Simulation summary

Task: estimate the PBEsol+D3 result for InAl5P6 (space group P31m).
Answer: calculated band gap 1.8 eV

Task: estimate the GGA-PBEsol result for gallium aluminum nitride (GaAl3N4) (space group Pm) (+3.6% shear strain between [100] and [010]).
Answer: calculated band gap 3.4 eV
Measurements on Al0.75Ga0.25N (alloy, wurtzite, P63mc) find a band gap of 5.25 eV (film, 300 K, deep-UV photoluminescence).

Task: estimate the LDA (VWN) result for tantalum niobium oxide (TaNbO5) (space group Pm) (-2.25% uniaxial strain along [100]).
Answer: calculated band gap 1.7 eV

Task: estimate the HSEsol result for Al2NP (space group P3m1) (at 5 GPa).
Answer: calculated band gap 0.2 eV

Q: What does LAK give for n = 2 Ruddlesden–Popper Sr3Ti2O7 (-1.6% uniaxial strain along [110])?
A: The calculated band gap is 2.5 eV.
As measured, unstrained Sr3Ti2O7 (layered perovskite, I4/mmm) has a band gap of 3.2 eV.

Task: estimate the GGA-PBE result for yttrium scandium aluminum nitride (Y2Sc3AlN6) (space group P3m1) (+1.5% biaxial strain in the (0001) plane).
Answer: calculated band gap 0.0 eV

Task: estimate the B3PW91 result for GeSi3 (space group R3m) (at 1 GPa).
Answer: calculated band gap 1.6 eV

Q: What does r2SCAN0 give for wurtzite magnesium telluride?
A: The calculated band gap is 4.4 eV.
In experiments on it, the band gap is 3.49 eV (β, wurtzite, direct).

Task: estimate the r²SCAN result for aluminum gallium arsenide (AlGaAs2) (space group Pm).
Answer: calculated band gap 1.4 eV

Q: What does LDA (VWN) give for titanium germanide (TiGe) (space group F-43m)?
A: The calculated band gap is 0.2 eV.

Task: estimate the LDA result for strontium calcium titanium oxide (Sr2CaTi3O9) (space group Cmmm).
Answer: calculated band gap 1.8 eV

Task: estimate the HSE06 result for tin silicide (SnSi2) (space group I-4m2) (-0.8% biaxial strain in the (110) plane).
Answer: calculated band gap 0.8 eV

Task: estimate the optB88-vdW result for vanadium tungsten sulfide (VWS4) (space group P-6m2) (at 1 GPa).
Answer: calculated band gap 0.0 eV

Q: What does HSE06@PBE give for lanthanum niobium oxide (La3NbO7) (space group Cmmm)?
A: The calculated band gap is 4.7 eV.
Experiment gives La3NbO7 (phase not stated) a band gap of 3.9 eV (powder).

Task: estimate the SCAN result for gallium aluminum nitride (GaAlN2) (space group P4/mmm) (+0.8% biaxial strain in the (001) plane).
Answer: calculated band gap 1.6 eV

Task: estimate the r²SCAN result for W3Ge2Si4 (space group Cm) (at 2 GPa).
Answer: calculated band gap 0.0 eV